DFT results

SrLaFeTiO6 (F-43m) (uniaxially strained by +0.75% along [111]) was studied in PBEsol, where its average volume per atom equals 11 Å^3/atom.
ordered ZnS0.5Se0.5 (P3m1) was studied in PBEsol, where its D_calc equals 4.824 g cm⁻³, its average nearest-neighbor distance equals 2.352 Å, its lattice parameter along the a axis equals 3.881 Å, its c-axis length equals 6.380 Å and its average Zn-site bond length (4 nearest neighbors) equals 2.383 Å.
ordered Na0.5Li0.5Te (P63/mmc) (under an applied pressure of 1.5 GPa) was studied in PBEsol, where its average volume per atom equals 27 Å^3/atom.
Within HSE06@PBE, InNbC2 (P63mc) (ε_biax = -3% in the (0001) plane) is found to have a calculated Eg (direct) of 2.264 eV.
Within PW91, příbramite (CuSbSe2) (Pnma) is found to have an average volume per atom of 25 Å^3/atom.
FePd (R-3m) (ε_biax = -2% in the (0001) plane) was studied in PBEsol, where its density of electronic states g(E) within roughly 0.2 eV on either side of the Fermi level equals 0.755 states/eV per atom, its mean Fermi velocity ⟨vF⟩ equals 4.241 10⁵ m/s, its near-EF spin polarization equals -60.31 %, its largest local magnetic moment (spin contribution) equals 2.794 Bohr magnetons, its strain energy equals 12.98 meV atom⁻¹ and its mean in-plane normal stress in the tension-positive convention equals -8.156 GPa. Experimentally, unstrained FePd (P4/mmm) has an ordered moment of 3.01 μB (powder, for Fe, neutron diffraction at room temperature).
eta2-AlCu (ε_biax = +0.8% in the (100) plane) was studied in PBE, where its maximum first-shell bond length around aluminum equals 3.097 Å and its ε⊥ (normal to the (100) plane) equals -0.480 %.
Within SevenNet-l3i5 (machine-learned potential), CuInHfTiO6 (R3) is found to have an elastic stiffness constant C44 of 34.30 GPa, a ν_VRH of 0.339, a polycrystalline longitudinal sound velocity of 5.257 km s⁻¹, a transverse sound velocity vt of the polycrystalline aggregate of 2.593 km s⁻¹ and a ΘD (elastic) of 376.7 K.
CsFeTa2O7 (Pmc21) was studied in PBE+U, where its enthalpy of formation equals -2.8 eV/atom.
Within PBEsol, Be2C (Fm-3m) (ε_biax = +1.6% in the (110) plane) is found to have an average volume per atom of 7 Å^3/atom. Measurements on unstrained Be2C (Fm-3m) find a volume of 6.77 Å³/atom (diffraction).
Mo3TaS6Se2 (P3m1) (ε_biax = -3% in the (0001) plane) was studied in PBE+D3(BJ), where its ε⊥ (normal to the (0001) plane) equals 1.023 %.
Within PBE, RuCoIrSi6 (P3m1) is found to have a density of electronic states g(E) within roughly 0.2 eV on either side of the Fermi level of 0.375 states/eV per atom.